Calculated properties

half-Heusler TiNiSb was studied in r2SCAN0, where its length of lattice vector a equals 5.931 Å. Measurements on TiNiSb (F-43m) find a = 5.878 Å (diffraction).
delafossite silver gallium oxide (R-3m) was studied in PBE, where its length of lattice vector a equals 3.034 Å and its length of lattice vector c equals 18.780 Å. Measurements on it find a = 2.991, c = 18.555 Å (3-layer polytype, powder XRD).